According to r2SCAN, ZrNiAs (P-6m2, no. 187) has an electric field gradient Vzz at Zr of 1.12 ×10²¹ V/m², a Zr quadrupolar asymmetry parameter ηQ of 0.00, a magnitude of CQ(Zr) of 4.75 MHz, a maximum zirconium nuclear quadrupole resonance (NQR) frequency of 1.42 MHz, an electric field gradient Vzz at Ni of -1.96 ×10²¹ V/m² and a Ni quadrupolar asymmetry parameter ηQ of 0.00.
According to r2SCAN, Hf5Fe4Ru (P4/mmm, no. 123) has an electric field gradient Vzz at Ru of 0.85 ×10²¹ V/m², a Ru quadrupolar asymmetry parameter ηQ of 0.00, a magnitude of CQ(Ru) of 9.49 MHz and a maximum ruthenium nuclear quadrupole resonance (NQR) frequency of 2.85 MHz.
According to r²SCAN+rVV10, InAs (P42/mnm) has an electric field gradient Vzz at In of 5.21 ×10²¹ V/m², an In quadrupolar asymmetry parameter ηQ of 0.04, a magnitude of CQ(In) of 97.2 MHz, a maximum indium nuclear quadrupole resonance (NQR) frequency of 16.2 MHz, an electric field gradient Vzz at As of 0.91 ×10²¹ V/m² and an As quadrupolar asymmetry parameter ηQ of 0.69.
According to r²SCAN+U+rVV10, TlAgCo2Br6 (C2/c) has an electric field gradient Vzz at Tl of 6.28 ×10²¹ V/m², a Tl quadrupolar asymmetry parameter ηQ of 0.15, an electric field gradient Vzz at Ag of 2.67 ×10²¹ V/m², an Ag quadrupolar asymmetry parameter ηQ of 0.22, an electric field gradient Vzz at Co of -0.67 ×10²¹ V/m² and a Co quadrupolar asymmetry parameter ηQ of 0.46.
At the r2SCAN level, ZrPd3Ge2 (Pmc21, no. 26) shows an electric field gradient Vzz at Zr of -1.93 ×10²¹ V/m², a Zr quadrupolar asymmetry parameter ηQ of 0.94, a magnitude of CQ(Zr) of 8.23 MHz and a maximum zirconium nuclear quadrupole resonance (NQR) frequency of 2.20 MHz.
At the r2SCAN level, CuAuTeSe3 (P21/m, no. 11) shows an electric field gradient Vzz at Cu of -1.25 ×10²¹ V/m², a Cu quadrupolar asymmetry parameter ηQ of 0.27, a magnitude of CQ(Cu) of 6.67 MHz, a maximum copper nuclear quadrupole resonance (NQR) frequency of 3.37 MHz, an electric field gradient Vzz at Te of -45.8 ×10²¹ V/m² and a Te quadrupolar asymmetry parameter ηQ of 0.22.
According to r2SCAN, ScNiAlN (P4/nmm, no. 129) has an electric field gradient Vzz at Sc of 0.07 ×10²¹ V/m², a Sc quadrupolar asymmetry parameter ηQ of 0.00, a magnitude of CQ(Sc) of 0.367 MHz, a maximum scandium nuclear quadrupole resonance (NQR) frequency of 0.079 MHz, an electric field gradient Vzz at Ni of 4.31 ×10²¹ V/m² and a Ni quadrupolar asymmetry parameter ηQ of 0.00.
According to r²SCAN+rVV10, RbAgGa2Cl8 (P-3, no. 147) has an electric field gradient Vzz at Ga of -0.033 ×10²¹ V/m², a Ga quadrupolar asymmetry parameter ηQ of 0.00, a magnitude of CQ(Ga) of 0.138 MHz and a maximum gallium nuclear quadrupole resonance (NQR) frequency of 0.069 MHz.
According to r2SCAN, Zr2GaP (P21/m, no. 11) has an electric field gradient Vzz at Ga of -7.57 ×10²¹ V/m², a Ga quadrupolar asymmetry parameter ηQ of 0.25, a magnitude of CQ(Ga) of 31.3 MHz, a maximum gallium nuclear quadrupole resonance (NQR) frequency of 15.8 MHz, an electric field gradient Vzz at P of -2.75 ×10²¹ V/m² and a P quadrupolar asymmetry parameter ηQ of 0.98.
At the r²SCAN+rVV10 level, KCdSb (P4/nmm, no. 129) shows an electric field gradient Vzz at K of 0.40 ×10²¹ V/m², a K quadrupolar asymmetry parameter ηQ of 0.00, a magnitude of CQ(K) of 0.586 MHz, a maximum potassium nuclear quadrupole resonance (NQR) frequency of 0.293 MHz, an electric field gradient Vzz at Cd of -2.00 ×10²¹ V/m² and a Cd quadrupolar asymmetry parameter ηQ of 0.00.
At the r2SCAN level, Cu3Ag (C2/m, no. 12) shows an electric field gradient Vzz at Ag of -0.54 ×10²¹ V/m² and an Ag quadrupolar asymmetry parameter ηQ of 0.18.
According to r²SCAN+U+rVV10, LiTl2CrBr6 (P21/c, no. 14) has an electric field gradient Vzz at Li of 0.024 ×10²¹ V/m², a Li quadrupolar asymmetry parameter ηQ of 0.19, a magnitude of CQ(Li) of 0.023 MHz, a maximum lithium nuclear quadrupole resonance (NQR) frequency of 0.012 MHz, an electric field gradient Vzz at Tl of 4.82 ×10²¹ V/m² and a Tl quadrupolar asymmetry parameter ηQ of 0.53.
According to r²SCAN+rVV10, Y2SbSe (Pmmn) has an electric field gradient Vzz at Sb of 0.98 ×10²¹ V/m², a Sb quadrupolar asymmetry parameter ηQ of 0.72, a magnitude of CQ(Sb) of 12.9 MHz, a maximum antimony nuclear quadrupole resonance (NQR) frequency of 3.57 MHz, an electric field gradient Vzz at Se of -2.36 ×10²¹ V/m² and a Se quadrupolar asymmetry parameter ηQ of 0.25.
According to r2SCAN, post-aragonite strontium carbonate (Pmmn, no. 59) has an electric field gradient Vzz at Sr of 8.43 ×10²¹ V/m², a Sr quadrupolar asymmetry parameter ηQ of 0.43, a magnitude of CQ(Sr) of 62.2 MHz, a maximum strontium nuclear quadrupole resonance (NQR) frequency of 10.2 MHz, an electric field gradient Vzz at C of 2.95 ×10²¹ V/m² and a C quadrupolar asymmetry parameter ηQ of 0.01. As measured, SrCO3 (Pnma) has a field gradient asymmetry of 0.16 (for Sr, by nuclear magnetic resonance, on a powder) and a quadrupole coupling of 8.4 MHz (for Sr, for ⁸⁷Sr, by nuclear magnetic resonance, on a powder).
At the r2SCAN level, CaBi2O6 (P-31m, no. 162) shows an electric field gradient Vzz at Ca of -0.03 ×10²¹ V/m², a Ca quadrupolar asymmetry parameter ηQ of 0.00, a magnitude of CQ(Ca) of 0.030 MHz, a maximum calcium nuclear quadrupole resonance (NQR) frequency of 0.006 MHz, an electric field gradient Vzz at Bi of 14.1 ×10²¹ V/m² and a Bi quadrupolar asymmetry parameter ηQ of 0.00.
At the r²SCAN+rVV10 level, K2NaAcCl6 (P21/c, no. 14) shows an electric field gradient Vzz at K of -1.03 ×10²¹ V/m², a K quadrupolar asymmetry parameter ηQ of 0.79, a magnitude of CQ(K) of 1.51 MHz, a maximum potassium nuclear quadrupole resonance (NQR) frequency of 0.827 MHz, an electric field gradient Vzz at Na of 0.167 ×10²¹ V/m² and a Na quadrupolar asymmetry parameter ηQ of 0.35.